crystal & symmetry & measured & method & remark & result \\
\hline
Si$_{4}$GeSn$_{3}$ & R3m & - & PET-OMAD-S (machine-learned potential) & - & shear modulus (Hill average) 21.10 GPa; Young's modulus (Hill average) 56.67 GPa; elastic constant C11 91.72 GPa; elastic constant C12 41.03 GPa; elastic constant C13 40.81 GPa; elastic constant C33 113.6 GPa \\
GdYO$_{2}$F$_{2}$ & C2/m & - & SevenNet-0 (machine-learned potential) & - & shear modulus (Hill average) 55.35 GPa; Young's modulus (Hill average) 143.7 GPa; highest zone-centre vibration of the computed cell 522.9 cm⁻¹; energy of mixing from GdOF and YOF in the R-3m structure 1.565 meV/atom; Poisson's ratio (Hill average) 0.298; longitudinal speed of sound in a polycrystal 5.521 km/s \\
Ru3Zr2Si & P-3m1 & - & PET-OMAD-S (machine-learned potential) & - & shear modulus (Hill average) 98.29 GPa; Young's modulus (Hill average) 255.2 GPa; highest zone-centre vibration of the computed cell 251.7 cm⁻¹; energy of mixing from RuSi and RuZr in the Pm-3m structure -11.06 meV/atom; Poisson's ratio (Hill average) 0.298; longitudinal speed of sound in a polycrystal 6.062 km/s \\
ZrIr$_{2}$Zn & P4/mmm & - & PET-OMat-S (machine-learned potential) & - & shear modulus (Hill average) 80.21 GPa; Young's modulus (Hill average) 212.1 GPa; elastic constant C11 272.5 GPa; elastic constant C12 149.9 GPa; elastic constant C13 163.7 GPa; elastic constant C33 291.6 GPa \\
Ta$_{4}$W$_{5}$ & P$\bar{3}$m1 & - & EAM (force field) & - & shear modulus (Hill average) 109.9 GPa; Young's modulus (Hill average) 287.3 GPa; elastic constant C11 405.7 GPa; elastic constant C12 178.6 GPa; elastic constant C13 165.0 GPa; elastic constant C33 409.4 GPa \\
Y$_{2}$ZrIn$_{2}$ & Immm & - & SevenNet-l3i5 (machine-learned potential) & doubtful: it relaxed to a cell whose proportions differ from the given one's by over 8% & shear modulus (Hill average) 19.79 GPa; Young's modulus (Hill average) 53.94 GPa; Poisson's ratio (Hill average) 0.362; longitudinal speed of sound in a polycrystal 3.886 km/s; transverse speed of sound in a polycrystal 1.805 km/s; elastic Debye temperature 201.1 K \\
Al$_{2}$BP$_{3}$ & I$\bar{4}$m2 & - & PET-OMAD-S (machine-learned potential) & - & shear modulus (Hill average) 54.63 GPa; Young's modulus (Hill average) 138.9 GPa; elastic constant C11 177.1 GPa; elastic constant C12 41.11 GPa; elastic constant C13 73.81 GPa; elastic constant C33 185.1 GPa \\
Nb$_{6}$PtAl & Pm$\bar{3}$ & - & PET-MAD-S 1.6 (machine-learned potential) & - & shear modulus (Hill average) 48.16 GPa; Young's modulus (Hill average) 130.2 GPa; elastic constant C11 229.3 GPa; elastic constant C12 104.9 GPa; elastic constant C44 40.57 GPa; Poisson's ratio (Hill average) 0.352 \\
HgMg$_{3}$SeTe$_{3}$ & Amm2 & - & MACE-MPA-0 (machine-learned potential) & - & shear modulus (Hill average) 13.48 GPa; Young's modulus (Hill average) 36.06 GPa; highest zone-centre vibration of the computed cell 250.3 cm⁻¹; Poisson's ratio (Hill average) 0.338; longitudinal speed of sound in a polycrystal 3.453 km/s; transverse speed of sound in a polycrystal 1.710 km/s \\
Ti2NiSi2 & P4/mbm & - & PET-OMat-S (machine-learned potential) & - & shear modulus (Hill average) 96.94 GPa; Young's modulus (Hill average) 239.9 GPa; elastic constant C11 264.0 GPa; elastic constant C12 91.28 GPa; elastic constant C13 112.1 GPa; elastic constant C33 214.9 GPa \\
Pt$_{2}$AuZn & Pmm2 & - & SevenNet-0 (machine-learned potential) & - & shear modulus (Hill average) 17.93 GPa; Young's modulus (Hill average) 51.95 GPa; Poisson's ratio (Hill average) 0.449; longitudinal speed of sound in a polycrystal 3.356 km/s; transverse speed of sound in a polycrystal 1.021 km/s; elastic Debye temperature 138.2 K \\
CsCuS & Cmcm & - & PET-OMat-S (machine-learned potential) & - & shear modulus (Hill average) 7.08 GPa; Young's modulus (Hill average) 18.42 GPa; Poisson's ratio (Hill average) 0.302; longitudinal speed of sound in a polycrystal 2.607 km/s; transverse speed of sound in a polycrystal 1.388 km/s; elastic Debye temperature 141.9 K \\
Ta$_{2}$Nb$_{2}$CN & Imm2 & - & PET-OMat-S (machine-learned potential) & - & shear modulus (Hill average) 67.12 GPa; Young's modulus (Hill average) 181.9 GPa; Poisson's ratio (Hill average) 0.355; longitudinal speed of sound in a polycrystal 5.143 km/s; transverse speed of sound in a polycrystal 2.436 km/s; elastic Debye temperature 338.3 K \\
Ba$_{3}$Cu$_{2}$O$_{5}$ & Immm & - & CHGNet 0.3.0 (machine-learned potential) & - & shear modulus (Hill average) 36.18 GPa; Young's modulus (Hill average) 95.30 GPa; Poisson's ratio (Hill average) 0.317; longitudinal speed of sound in a polycrystal 4.698 km/s; transverse speed of sound in a polycrystal 2.431 km/s; elastic Debye temperature 316.4 K \\
MgCd3Te4 & I-42m & - & PET-OMAD-S (machine-learned potential) & - & shear modulus (Hill average) 12.01 GPa; Young's modulus (Hill average) 32.62 GPa; elastic constant C11 47.74 GPa; elastic constant C12 33.61 GPa; elastic constant C13 33.62 GPa; elastic constant C33 47.75 GPa \\
LaZnGa & Ima2 & - & MACE-MPA-0 (machine-learned potential) & - & shear modulus (Hill average) 30.73 GPa; Young's modulus (Hill average) 77.12 GPa; Poisson's ratio (Hill average) 0.255; longitudinal speed of sound in a polycrystal 3.746 km/s; transverse speed of sound in a polycrystal 2.149 km/s; elastic Debye temperature 250.7 K \\
Li$_{2}$PbSSe$_{2}$ & Cmc2$_{1}$ & - & DFT (PBEsol) & - & shear modulus (Hill average) 8.90 GPa; Young's modulus (Hill average) 24.10 GPa; Poisson's ratio (Hill average) 0.354; longitudinal speed of sound in a polycrystal 2.939 km/s; transverse speed of sound in a polycrystal 1.397 km/s \\
ZrSiC$_{2}$ & P6$_{3}$mc & - & PET-OMAD-S+D3(BJ) (machine-learned potential) & - & shear modulus (Hill average) 55.51 GPa; Young's modulus (Hill average) 150.0 GPa; elastic constant C11 282.3 GPa; elastic constant C12 91.52 GPa; elastic constant C13 124.1 GPa; elastic constant C33 264.3 GPa \\
AgAlSeTe & I2$_{1}$2$_{1}$2$_{1}$ & - & PET-OMAD-S (machine-learned potential) & - & shear modulus (Hill average) 15.46 GPa; Young's modulus (Hill average) 42.11 GPa; Poisson's ratio (Hill average) 0.362; longitudinal speed of sound in a polycrystal 3.685 km/s; transverse speed of sound in a polycrystal 1.714 km/s; elastic Debye temperature 191.7 K \\
VZn$_{5}$ & Cmmm & - & PET-OMat-S (machine-learned potential) & - & shear modulus (Hill average) 45.66 GPa; Young's modulus (Hill average) 118.1 GPa; Poisson's ratio (Hill average) 0.293; longitudinal speed of sound in a polycrystal 4.622 km/s; transverse speed of sound in a polycrystal 2.501 km/s; elastic Debye temperature 342.1 K \\
LaNi$_{2}$PC & Cmcm & - & PET-MAD-S 1.6 (machine-learned potential) & - & shear modulus (Hill average) 70.43 GPa; Young's modulus (Hill average) 178.7 GPa; Poisson's ratio (Hill average) 0.269; longitudinal speed of sound in a polycrystal 5.622 km/s; transverse speed of sound in a polycrystal 3.162 km/s; elastic Debye temperature 433.5 K \\
In$_{2}$Ga$_{2}$S$_{5}$Se & C2 & - & DFT (PBEsol) & - & shear modulus (Hill average) 24.45 GPa; Young's modulus (Hill average) 66.66 GPa; Poisson's ratio (Hill average) 0.363; longitudinal speed of sound in a polycrystal 4.803 km/s; transverse speed of sound in a polycrystal 2.227 km/s; elastic Debye temperature 272.9 K \\
ZnSeSC$_{2}$O$_{6}$F$_{6}$ & R3 & - & SevenNet-0+D3(BJ) (machine-learned potential) & - & shear modulus (Hill average) 9.91 GPa; Young's modulus (Hill average) 24.65 GPa; highest zone-centre vibration of the computed cell 1113 cm⁻¹; energy of mixing from ZnS2C2O6F6 and ZnSe2C2O6F6 in the R-3 structure 1.534 meV/atom; Poisson's ratio (Hill average) 0.244 \\
CdMg$_{3}$O$_{4}$ & R3m & - & PET-OMat-S (machine-learned potential) & - & shear modulus (Hill average) 41.18 GPa; Young's modulus (Hill average) 109.3 GPa; elastic constant C11 165.6 GPa; elastic constant C12 72.53 GPa; elastic constant C13 65.05 GPa; elastic constant C33 216.3 GPa \\
PdAuNiSn$_{2}$ & P3m1 & - & MACE-MPA-0 (machine-learned potential) & - & shear modulus (Hill average) 17.62 GPa; Young's modulus (Hill average) 49.94 GPa; elastic constant C11 127.4 GPa; elastic constant C12 98.35 GPa; elastic constant C13 67.05 GPa; elastic constant C33 188.6 GPa \\
Ag$_{2}$LaAs$_{2}$ & P$\bar{3}$m1 & - & SevenNet-l3i5 (machine-learned potential) & - & shear modulus (Hill average) 18.50 GPa; Young's modulus (Hill average) 50.70 GPa; elastic constant C11 103.6 GPa; elastic constant C12 48.78 GPa; elastic constant C13 47.28 GPa; elastic constant C33 94.40 GPa \\
Sr$_{2}$Zn$_{3}$Al$_{5}$ & P$\bar{4}$m2 & - & PET-MAD-S 1.6 (machine-learned potential) & - & shear modulus (Hill average) 35.71 GPa; Young's modulus (Hill average) 88.23 GPa; elastic constant C11 99.51 GPa; elastic constant C12 20.46 GPa; elastic constant C13 43.07 GPa; elastic constant C33 88.95 GPa \\
GeTiN$_{2}$O & I4mm & - & SevenNet-0 (machine-learned potential) & - & shear modulus (Hill average) 39.57 GPa; Young's modulus (Hill average) 109.4 GPa; elastic constant C11 199.7 GPa; elastic constant C12 175.2 GPa; elastic constant C13 108.3 GPa; elastic constant C33 224.5 GPa \\
KAlSi & P$\bar{6}$m2 & - & DFT (PBEsol) & - & shear modulus (Hill average) 23.43 GPa; Young's modulus (Hill average) 57.29 GPa; elastic constant C11 113.3 GPa; elastic constant C12 35.78 GPa; elastic constant C13 3.98 GPa \\
PtIrGe$_{2}$ & Pmc2$_{1}$ & - & SevenNet-l3i5 (machine-learned potential) & - & shear modulus (Hill average) 30.05 GPa; Young's modulus (Hill average) 84.48 GPa; Poisson's ratio (Hill average) 0.406; longitudinal speed of sound in a polycrystal 3.752 km/s; transverse speed of sound in a polycrystal 1.495 km/s; elastic Debye temperature 198.3 K \\
SrCu$_{2}$O$_{2}$ & I4$_{1}$/amd & - & PET-OMAD-S (machine-learned potential) & - & shear modulus (Hill average) 23.68 GPa; Young's modulus (Hill average) 64.46 GPa; elastic constant C11 103.9 GPa; elastic constant C12 34.38 GPa; elastic constant C13 73.31 GPa; elastic constant C33 203.1 GPa \\
magnesite (MgCO$_{3}$) & - & shear modulus 68 GPa (magnesite), Young's modulus 169.7 GPa (magnesite), C11 260.3 GPa (Brillouin spectroscopy), C12 75.6 GPa (ultrasonic), C13 58.8 GPa (magnesite, 298 K) & r2SCAN meta-GGA & - & shear modulus (Hill average) 73.73 GPa; Young's modulus (Hill average) 183.7 GPa; elastic constant C11 276.2 GPa; elastic constant C12 78.27 GPa; elastic constant C13 62.46 GPa \\